[DFT-LDA] KYC₄ (010) (space group C2/m, monoclinic), 3.9 Å film: electron affinity χ = 3.18 eV
[vdW-DF-cx] Hf₃S₅Se (space group P3m1, trigonal): calculated max. energy gap near EF = 0.466 eV, calculated HOMO-LUMO energy gap ΔEHL = 0.466 eV; vs measured: Hf3S5Se (alloy, P-3m1): band gap = 1.73 eV (300 K, optical absorption edge)
[r2SCAN meta-GGA] Ba₂SnO₄, (001) film, about 13 Å thick: VBM depth below vacuum = 3.88 eV
[GGA-PBE] TaRu (space group R3̄m, rhombohedral) (remark: doubtful: it includes the strain energy of another functional's geometry): E_form = 0.01 eV per atom
[r2SCAN meta-GGA] CuP₂ (110) (space group P2₁/c, monoclinic), 7.1 Å film: surface energy = 0.80 J/m^2
[GGA-PBEsol] SiGe₅N₈ (space group Pm, monoclinic): ρ_calc = 4.955 g/cm3, average nearest-neighbor distance = 1.807 Å, cell parameter a = 7.973 Å, b lattice parameter = 3.054 Å, unit-cell edge length c = 7.988 Å, conventional unit cell angle β = 119.9 degrees
[PET-OMat-S (machine-learned potential)] TaNbP2 (space group Cm): incompressibility = 197 GPa
[r2SCAN meta-GGA] Hf2CN (space group P-3m1), neutral N-on-C antisite, 36-atom cell: DOS within ~0.4 eV of EF = 0.263 states/eV per atom
[GGA-PBEsol] GaAlN₂ (space group P3m1, trigonal), neutral interstitial Al, 36-atom cell, from the pure elements: energy of formation = 7.31 eV
[DFT-LDA] YInSc₄N₆ (space group Cmmm, orthorhombic): ρ_calc = 5.517 g/cm3, average nearest-neighbor distance = 2.198 Å, cell parameter a = 4.545 Å, b lattice parameter = 13.63 Å, unit-cell edge length c = 4.545 Å, average distance between Y and its 6 nearest neighbours = 2.294 Å
[PBE+D3(BJ)] BiInSe₂Te (space group R3m, rhombohedral), sheet, 1 layer: energy of cleavage = 0.40 J/m^2
[GGA-PBEsol] CoNi₂Si₆ (space group P3̄m1, trigonal), neutral Ni-on-Si antisite (next to 1 Co and 3 Ni), 36-atom cell: DOS within ~0.4 eV of EF = 0.272 states/eV per atom
[WC] AlB₂ (101̄1) (space group P6/mmm, hexagonal), 12.2 Å film: E_vac − EF = 4.53 eV
[r2SCAN meta-GGA] Sr₂CrO₄Cl (space group Pbcm, orthorhombic) (remark: doubtful: it includes the strain energy of another functional's geometry): E_form = -2.79 eV per atom
[GGA-PBEsol] Cu2O (space group R-3m), neutral O vacancy, 24-atom cell, O-rich: energy of formation = 2.57 eV
[r2SCAN meta-GGA] B1 LiCl: electron band mass = 0.47 m_e